Computed values

According to GFN1-xTB (tight binding), GeSi7C7Sn (P3m1) has a shear modulus (Hill average) of 93.41 GPa, a Young's modulus (Hill average) of 237.4 GPa, an elastic constant C11 of 316.1 GPa, an elastic constant C12 of 92.19 GPa, an elastic constant C13 of 91.90 GPa and an elastic constant C33 of 372.7 GPa.
According to MACE-MPA-0 (machine-learned potential), Cu2InGaO4 (C2/m) has a shear modulus (Hill average) of 44.06 GPa, a Young's modulus (Hill average) of 118.4 GPa, a Poisson's ratio (Hill average) of 0.344, a longitudinal speed of sound in a polycrystal of 5.533 km/s, a transverse speed of sound in a polycrystal of 2.701 km/s and an elastic Debye temperature of 385.1 K.
At the MACE-MPA-0 (machine-learned potential) level, B2NP (Cm) shows a shear modulus (Hill average) of 104.7 GPa, a Young's modulus (Hill average) of 265.8 GPa, a Poisson's ratio (Hill average) of 0.269, a Vickers hardness (empirical estimate) of 15.81 GPa, a longitudinal speed of sound in a polycrystal of 10.32 km/s and a transverse speed of sound in a polycrystal of 5.797 km/s.
According to CHGNet 0.3.0 (machine-learned potential), CuMnO2 (P4/mmm) has a shear modulus (Hill average) of 37.33 GPa, a Young's modulus (Hill average) of 102.6 GPa, a highest zone-centre vibration of the computed cell of 511.5 cm⁻¹, a Poisson's ratio (Hill average) of 0.374, a longitudinal speed of sound in a polycrystal of 5.566 km/s and a transverse speed of sound in a polycrystal of 2.500 km/s.
At the SevenNet-l3i5 (machine-learned potential) level, PbSnO2S (P4/mmm) shows a shear modulus (Hill average) of 49.59 GPa, a Young's modulus (Hill average) of 126.9 GPa, an elastic constant C11 of 215.4 GPa, an elastic constant C12 of 83.96 GPa, an elastic constant C13 of 39.42 GPa and an elastic constant C33 of 141.2 GPa.
At the PBEsol level, zinc tin trioxide (ZnSnO3) (R32) shows a shear modulus (Hill average) of 56.12 GPa, a Young's modulus (Hill average) of 151.7 GPa, an elastic constant C11 of 273.4 GPa, an elastic constant C12 of 153.8 GPa and an elastic constant C13 of 110.7 GPa.
At the PET-OMat-S+D3(BJ) (machine-learned potential) level, A-type yttrium(III) oxide shows a shear modulus (Hill average) of 47.41 GPa, a Young's modulus (Hill average) of 128.3 GPa, an elastic constant C11 of 252.8 GPa, an elastic constant C12 of 144.7 GPa, an elastic constant C13 of 100.7 GPa and an elastic constant C33 of 166.6 GPa. Measurements on Y2O3 (Ia-3) find a shear modulus of 65.9 GPa (ceramic, dynamic elastic sphere resonance) and a Young's modulus of 176 GPa (ceramic).
At the PET-MAD-S 1.6 (machine-learned potential) level, pyrite iron disulphide (Pa-3) shows a shear modulus (Hill average) of 123.9 GPa, a Young's modulus (Hill average) of 293.6 GPa, an elastic constant C11 of 362.9 GPa, an elastic constant C12 of 51.87 GPa, an elastic constant C44 of 106.3 GPa and a Poisson's ratio (Hill average) of 0.185. As measured, it has a shear modulus of 125.7 GPa (pyrite, 298 K, Voigt-Reuss-Hill average), a Young's modulus of 299.9 GPa (pyrite), a C11 of 385.4 GPa (pyrite, single crystal, 301 K), a C12 of 31 GPa (single crystal, 300 K), a C44 of 105.5 GPa (pyrite, single crystal) and a Poisson's ratio of 0.137 (pyrite).
According to PBE, cubic caesium silver indium bromide has a shear modulus (Hill average) of 3.94 GPa, a Young's modulus (Hill average) of 11.14 GPa, an elastic constant C11 of 23.32 GPa, an elastic constant C12 of 21.04 GPa and an elastic constant C44 of 8.42 GPa.
At the GFN1-xTB (tight binding) level, InGa3As4 (P3m1) shows a shear modulus (Hill average) of 25.28 GPa, a Young's modulus (Hill average) of 66.46 GPa, an elastic constant C11 of 94.88 GPa, an elastic constant C12 of 44.70 GPa, an elastic constant C13 of 33.83 GPa and an elastic constant C33 of 124.9 GPa.
At the MACE-MPA-0+D3(BJ) (machine-learned potential) level, Na2ZnPbO4 (C2221) shows a shear modulus (Hill average) of 17.42 GPa and a Young's modulus (Hill average) of 47.61 GPa.
According to PET-OMAD-S (machine-learned potential), B5AlN3Sb3 (Pm) has a shear modulus (Hill average) of 30.34 GPa and a Young's modulus (Hill average) of 80.32 GPa.